Simulation summary

When In6S7 (space group P21/m, #11) (uniaxial strain ∥ [010]: +1.6%) is calculated with r2SCAN meta-GGA, the calculated band gap is 0.46 eV. When unstrained In6S7 (P21/m) is measured, the band gap is 0.64 eV (single crystal, electrical conductivity and Hall coefficient against temperature). We ran DD-r2SCANH on K4Au2PBi (space group Amm2, #38) (+2% axial strain along [100] at fixed cross-section) and found that its calculated smallest direct gap is 1.860 eV. When YRu2GaC (space group Cmcm) is calculated with GAM (remark: doubtful: it includes the strain energy of another functional's geometry), the energy of formation is -0.12 eV/atom. When hcp Lu (uniaxial strain ∥ [11-20]: -1.5%) is calculated with HSE06 hybrid DFT, the density of states within about 0.2 eV of the Fermi level is 1.558 states/eV per atom, the mean Fermi velocity is 3.161 10⁵ m/s, the energy relative to the unstrained cell is 1.160 meV/atom and the uniaxial stress, positive in tension is -0.923 GPa. When MnCoPt2Ni2 (space group P2/m, #10) is calculated with PET-OMat-S (machine-learned potential) (remark: without LO-TO splitting), the top optical phonon is 269 cm-1. We ran PET-OMAD-S+D3(BJ) (machine-learned potential) on InS (space group P-3m1) and found that its shear modulus (Hill average) is 23.79 GPa, its Young's modulus (Hill average) is 60.09 GPa, its elastic constant C11 is 90.87 GPa, its elastic constant C12 is 27.42 GPa, its elastic constant C13 is 23.30 GPa and its elastic constant C33 is 59.10 GPa. We ran DFT (PBEsol) on corundum-type V2O3 (space group R-3c) (+1% biaxial strain in the (11-20) plane, other dimensions held) (remark: doubtful) and found that its reflectance at 589 nm is 51.75 %, its refractive index at 589 nm is 2.130, its extinction coefficient at 589 nm is 2.804, its refractive index at 193 nm is 2.418 and its extinction coefficient at 193 nm is 1.183. When Ag2CoSnS4 (space group I-4) (-1% biaxial strain in the (001) plane) is calculated with PBEsol+DMFT, the largest lasting moment of a d shell in the paramagnet is 2.774 μB and the largest instantaneous moment of a d shell is 2.830 μB. When HfTiO4 (space group P-421m) (+0.5% biaxial strain in the (001) plane) is calculated with DFT-LDA (remark: doubtful), the mean electron mass is 3.29 m_e. When Au7AgCuSn3 (space group Imm2, #44) (uniaxial strain ∥ [010]: -1.2%) is calculated with r2SCAN meta-GGA, the volume is 18.4 Å³/atom. When Hg2NCl (space group P63/mmc, #194) is calculated with DSH+SOC, the calculated band gap is 3.42 eV. We ran rSCAN on IrCoZn2 (space group P4/mmm) and found that its net moment is 0.35 μB/atom. We ran DFT (PBEsol) on V3Mn2ReCo3Pt3 (space group P-1, #2) (remark: doubtful) and found that its density of states within about 0.4 eV of the Fermi level is 0.831 states/eV per atom, its spin polarisation near the Fermi level is -2.02 % and its largest spin moment on one atom is 2.174 μB. When AgCdAlTe3 (space group Cm, #8) is calculated with evGW@r2SCAN, the calculated band gap is 1.61 eV. When ScTiCu4In2 (space group I4mm, #107) is calculated with optPBE-vdW (remark: doubtful: it includes the strain energy of another functional's geometry), the energy relative to the P4/mmm order with 100% unlike pairs is 118.1 meV/atom. When NbCo4Al3 (space group I4/mmm, #139) is calculated with SCAN+rVV10, the calculated band gap is 0.00 eV. We ran EAM (force field) on Ti5Co7 (space group P-3m1, #164) and found that its lowest optical phonon at the zone centre (negative if imaginary) is 44.48 cm⁻¹. When TaNbW2C3 (space group R3m, #160) is calculated with PET-OMat-S (machine-learned potential), the lowest optical phonon at the zone centre (negative if imaginary) is 55.54 cm⁻¹. We ran LDA+SOC on Xe (space group Im-3m, #229) (P = 2 GPa) and found that its hole mass (harmonic mean over directions) is 0.886 m_e. We ran TASK on ScInTe3 (space group Cmc21, #36) (uniaxial strain ∥ [100]: -1.5%) and found that its calculated band gap is 1.12 eV. When CdHfO3 (space group R32) (R3 order with 12% unlike pairs) is calculated with HSE06 hybrid DFT, the calculated band gap is 2.30 eV. When BaSrTl2I6 (space group R3, #146) (uniaxial strain ∥ [0001]: +4.5%) is calculated with PBEsol+D3 (remark: doubtful: it relaxed to a cell whose proportions differ from the given one's by over 8%), the calculated band gap is 3.24 eV. When Pb2ZnOsO6 (space group I4/m, #87) is calculated with OFR2, the density of states within about 0.2 eV of the Fermi level is 0.385 states/eV per atom, the spin polarisation near the Fermi level is 66.56 % and the largest spin moment on one atom is 1.250 μB. We ran rVV10 on C6H6Br2As2O (space group P-1, #2) (remark: doubtful) and found that its hole mass (harmonic mean over directions) is 2.765 m_e.